First-principles data

Task: estimate the DFT-r2SCAN result for the (10-11) surface of CaZn2Sb2 (space group P-3m1) (10.4 Å film).
Answer: theoretical band gap 0.72 eV
Experimentally, bulk CaZn2Sb2 (P-3m1) has a band gap of 0.26 eV (polycrystal, thermal gap from the Seebeck maximum).

Q: What does DFT-PBEsol give for CeNi2GaAs (space group Fmm2)?
A: The theoretical band gap is 0.00 eV.

Task: estimate the LDA (VWN) result for ZrSnS2Se2 (space group No. 10).
Answer: theoretical band gap 0.00 eV

Q: What does DFT-PBEsol give for a (001)-oriented Fe surface (space group No. 225) (10.2 Å film)?
A: The theoretical band gap is 0.00 eV.
Experiment gives bulk Fe (Im-3m) a band gap of 0 eV (a metal, no gap).

Q: What does PBE+D3(BJ) give for a sheet of WMoSe4 (space group Pmma) (2 layers)?
A: The theoretical band gap is 1.12 eV.
In the lab, Mo0.5W0.5Se2 (monolayer, P63/mmc) shows an optical gap of 1.57 eV (monolayer, 300 K, photoluminescence).

Q: What does DFT-PBE give for the (11-20) surface of CdHgSSe (space group R3m) (4.2 Å film)?
A: The theoretical band gap is 1.51 eV.

Task: estimate the DFT-PBEsol result for a (11-20)-oriented Ca2NH surface (space group No. 164) (10.4 Å film).
Answer: theoretical band gap 0.97 eV

Task: estimate the DFT-PBE result for In2AlGaO6 (space group R3).
Answer: theoretical band gap 2.22 eV

Q: What does PBE0+D3(BJ)-ATM give for a (11-20)-oriented ScCdInO4 surface (space group No. 160) (5.1 Å film)?
A: The theoretical band gap is 3.60 eV.

Q: What does r2SCAN+D3(BJ) give for a two-dimensional structure of tetragonal BiOBr (2 layers)?
A: The theoretical band gap is 2.67 eV.
In experiments on bulk BiOBr (P4/nmm), the band gap is 2.65 eV (powder, diffuse-reflectance absorption edge).

Q: What does DFT-PBEsol give for a (10-10)-oriented CsICl2 surface (space group No. 166) (3.6 Å film)?
A: The theoretical band gap is 2.89 eV.

Task: estimate the r2SCAN+D3(BJ) result for SnGeBi4Se8 (space group No. 8).
Answer: theoretical band gap 0.17 eV

Task: estimate the HSE06@PBE result for a (11-20)-oriented Mg2PBr surface (space group No. 160) (16.9 Å film).
Answer: theoretical band gap 1.59 eV

Task: estimate the HSE06+D4 result for a (100)-oriented Mg3Zn2O5 surface (space group No. 12) (4.3 Å film).
Answer: theoretical band gap 0.57 eV

Q: What does DFT-PBEsol give for KSn2Cl5 (space group No. 140)?
A: The theoretical band gap is 2.81 eV.

Q: What does DFT-PBEsol give for a (100)-oriented TaSiAs surface (space group No. 129) (10.4 Å film)?
A: The theoretical band gap is 0.00 eV.

Task: estimate the DFT-HSE06 result for the (010) surface of CdZnSe2 (space group Cm) (4.1 Å film).
Answer: theoretical band gap 3.36 eV
Measurements on bulk CdZnSe2 (alloy, F-43m) find a band gap of 2.1 eV (experimental value quoted from Adachi's 2009 compilation).

Q: What does DFT-r2SCAN give for a (100)-oriented FeCoSi2 surface (space group No. 4) (4.4 Å film)?
A: The theoretical band gap is 0.00 eV.

Q: What does DFT-PBEsol give for ScNbO4 (space group No. 119)?
A: The theoretical band gap is 2.06 eV.
When ScNbO4 (monoclinic wolframite-type, P2/c) is measured, the band gap is 4.8 eV (powder, UV-vis diffuse reflectance).

Q: What does DFT-PBEsol give for hcp Y?
A: The theoretical band gap is 0.00 eV.
In experiments on it, the band gap is 0 eV (α, a metal, no gap).

Task: estimate the r2SCAN+D3(BJ) result for Se (space group No. 152).
Answer: theoretical band gap 0.63 eV
Measurements on it find a band gap of 1.85 eV.

Q: What does DFT-r2SCAN give for a (10-10)-oriented MgS surface (space group No. 186) (10.4 Å film)?
A: The theoretical band gap is 3.06 eV.

Task: estimate the DFT-PBEsol result for a (11-20)-oriented CuAgBr2 surface (space group No. 160) (8.1 Å film).
Answer: theoretical band gap 0.99 eV

Q: What does RPBE give for a (11-20)-oriented InY2AlN4 surface (space group No. 156) (5.4 Å film)?
A: The theoretical band gap is 1.04 eV.